When Fe2IrPd2Ni3 (space group Pmm2) is calculated with PBE, the near-E_F spin polarization is -40.19 % and the maximum spin magnetic moment on a single atom is 3.098 μ_B. When IrCo2 (space group C2/c) (-1.5% biaxial strain in the (001) plane) is calculated with PBE, the near-E_F spin polarization is 3.17 %, the maximum spin magnetic moment on a single atom is 1.472 μ_B and the average of the two in-plane principal stresses (tension taken as positive) is -7.473 GPa. When lithium cuprate (Li₂CuO₂) (space group Immm, orthorhombic) is calculated with LDA, the near-E_F spin polarization is -2.67 % and the maximum spin magnetic moment on a single atom is 0.484 μ_B. When it is measured, the ordered moment is 0.963 μB (orthorhombic Immm, single crystal, for Cu, 2 K, single-crystal neutron diffraction). We ran LDA on CoNiAl₂ intermetallic (space group P4/mmm, tetragonal) ((001)-plane biaxial strain: +3%) (remark: doubtful: the smearing may have much effect on the result) and found that its near-E_F spin polarization is 5.29 % and its maximum spin magnetic moment on a single atom is 0.148 μ_B. We ran PBEsol on Na2NiCl4 (space group I41/amd) (+1.5% biaxial strain in the (001) plane) (remark: doubtful) and found that its near-E_F spin polarization is -99.68 %. When DyNbS₄ (dysprosium niobium sulfide) (space group I4̄m2, tetragonal) (at 3 GPa) is calculated with PBE, the near-E_F spin polarization is -96.68 % and the maximum spin magnetic moment on a single atom is 4.880 μ_B. We ran PBEsol on Mg2LaNi9 (space group R-3m) (+1% biaxial strain in the (0001) plane, other dimensions held) (remark: doubtful) and found that its near-E_F spin polarization is -24.26 %. When TiVO4 (space group Pc) (-1.5% biaxial strain in the (010) plane) is calculated with PBEsol (remark: doubtful: the average over energy may be far from the value at the Fermi level itself, and can even change the other way), the near-E_F spin polarization is 79.68 %. When Ru₅Rh₃ intermetallic (space group Im3̄m, cubic) is calculated with WC, the near-E_F spin polarization is -2.27 % and the maximum spin magnetic moment on a single atom is 0.360 μ_B. We ran PBEsol on Fe₂Pt₃Ni₃ intermetallic (space group Pmm2, orthorhombic) ((001)-plane biaxial strain: +2.4%) and found that its near-E_F spin polarization is -53.92 %, its maximum spin magnetic moment on a single atom is 3.097 μ_B, its energy difference ΔE with respect to the unstrained lattice is 15.62 meV atom⁻¹ and its average of the two in-plane principal stresses (tension taken as positive) is 8.756 GPa. When WCrO₆ (tungsten chromium oxide) (space group P4/mmm, tetragonal) (fixed WMoO₆ cell) is calculated with PBE, the near-E_F spin polarization is -46.48 %. We ran PBEsol on chromium(III) telluride (Cr₂Te₃) (space group P3̄1c, trigonal) and found that its near-E_F spin polarization is 53.57 % and its maximum spin magnetic moment on a single atom is 3.056 μ_B. As measured, it has an ordered moment of 2.78 μB (for Cr, the largest of three Cr sites, by neutron scattering, on a single crystal). When LiMg2Mn3O8 (space group R3m) (-3.6% biaxial strain in the (0001) plane) is calculated with PBEsol (remark: doubtful: the average over energy may be far from the value at the Fermi level itself, and can even change the other way), the near-E_F spin polarization is -97.87 %. When TaCrN₂ (tantalum chromium nitride) (space group Imm2, orthorhombic) is calculated with PBE (remark: doubtful), the near-E_F spin polarization is 67.13 % and the maximum spin magnetic moment on a single atom is 0.941 μ_B. When Sr₂MnNiO₆ (strontium manganese nickel oxide) (space group P4/mmm, tetragonal) is calculated with revPBE (remark: doubtful), the near-E_F spin polarization is 50.65 %. We ran PBE on LiBa3Ru2O9 (space group P63/mmc) (remark: not the ground state) and found that its near-E_F spin polarization is 52.19 %. When CoRu (space group R-3m) is calculated with PBEsol (remark: not the ground state; doubtful), the near-E_F spin polarization is 2.45 % and the maximum spin magnetic moment on a single atom is 0.628 μ_B. We ran PBEsol on a sheet of VS2 and found that its near-E_F spin polarization is -9.90 % and its maximum spin magnetic moment on a single atom is 0.685 μ_B. We ran r2SCAN on Ag₃CuCo₂Sn₂ intermetallic (space group Amm2, orthorhombic) and found that its near-E_F spin polarization is -29.72 % and its maximum spin magnetic moment on a single atom is 1.678 μ_B. We ran PBEsol on hcp nickel and found that its near-E_F spin polarization is -83.04 %, its maximum spin magnetic moment on a single atom is 0.631 μ_B and its energy relative to the body-centred cubic (bcc) structure is -74.39 meV atom⁻¹. Experiment gives Ni (Fm-3m) an ordered moment of 0.6 μB (for Ni, reduced to saturation at 0 K). We ran PBE on Heusler SnCo₂Ti (space group Fm3̄m, cubic) (at 3 GPa) (remark: doubtful: the average over energy may be far from the value at the Fermi level itself, and can even change the other way) and found that its near-E_F spin polarization is 71.96 %. When Mn2PAs (space group Pmn21) is calculated with PBEsol, the near-E_F spin polarization is -49.21 % and the maximum spin magnetic moment on a single atom is 1.526 μ_B. When CuCo₆Ni intermetallic (space group Pm, monoclinic) is calculated with PBEsol, the near-E_F spin polarization is -72.70 % and the maximum spin magnetic moment on a single atom is 1.617 μ_B. We ran optB88-vdW on W₂VN₃ (tungsten vanadium nitride) (space group P6̄, hexagonal) (remark: doubtful) and found that its near-E_F spin polarization is 23.96 % and its maximum spin magnetic moment on a single atom is 0.478 μ_B. We ran PBE on C14 HfFe2 (space group P63/mmc) (+1.5% uniaxial strain along [0001]) and found that its near-E_F spin polarization is -7.13 %, its maximum spin magnetic moment on a single atom is 1.833 μ_B, its energy difference ΔE with respect to the unstrained lattice is 2.204 meV atom⁻¹ and its uniaxial tensile stress (negative in compression) is 3.399 GPa. When Cd₂Co₆CN (space group P4/mmm, tetragonal) is calculated with PBE, the near-E_F spin polarization is -47.43 % and the maximum spin magnetic moment on a single atom is 1.140 μ_B. When double perovskite WCoBa₂O₆ is calculated with r2SCAN+rVV10, the near-E_F spin polarization is -100 % and the maximum spin magnetic moment on a single atom is 2.697 μ_B. When it is measured, the ordered moment is 2 μB (cubic double perovskite, rock-salt ordered, powder, for Co, 2 K, neutron diffraction). When HfVO₄ (hafnium vanadium oxide) (space group P2₁/c, monoclinic) (+1.6% axial strain in the [010] direction) is calculated with PBEsol (remark: doubtful: the average over energy may be far from the value at the Fermi level itself, and can even change the other way), the near-E_F spin polarization is 95.67 %. We ran PBE on Ni₂ZnO₄ spinel (remark: doubtful: the average over energy may be far from the value at the Fermi level itself, and can even change the other way) and found that its near-E_F spin polarization is 88.93 %. We ran PBEsol on HfVN₂ (hafnium vanadium nitride) (space group P4/mmm, tetragonal) (remark: doubtful) and found that its near-E_F spin polarization is 26.09 % and its maximum spin magnetic moment on a single atom is 0.536 μ_B. We ran PBEsol on Sr₂RuTiO₆ (strontium ruthenium titanium oxide) (space group I4/m, tetragonal) (remark: doubtful) and found that its near-E_F spin polarization is -70.78 %. We ran AM05 on WVN₂ (tungsten vanadium nitride) (space group P4/mmm, tetragonal) (fixed ZrVN₂ cell) (remark: doubtful) and found that its near-E_F spin polarization is 27.47 % and its maximum spin magnetic moment on a single atom is 1.084 μ_B.